Simulation summary

MACE-MPA-0 (machine-learned potential) predicts that rock salt EuO has a K0 of 98 GPa. As measured, it has a bulk modulus of 118 GPa (high-pressure compression).
PET-MAD-S 1.6 (machine-learned potential) predicts that AlGaSbAs (space group I2₁2₁2₁) has a K0 of 58 GPa.
PET-OMat-S (machine-learned potential) gives Hf4Si4P2ICl (space group I4mm) a K0 of 102 GPa.
SevenNet-0+D3(BJ) (machine-learned potential) gives HgZnCd₂Te₄ (space group Cm) a K0 of 41 GPa.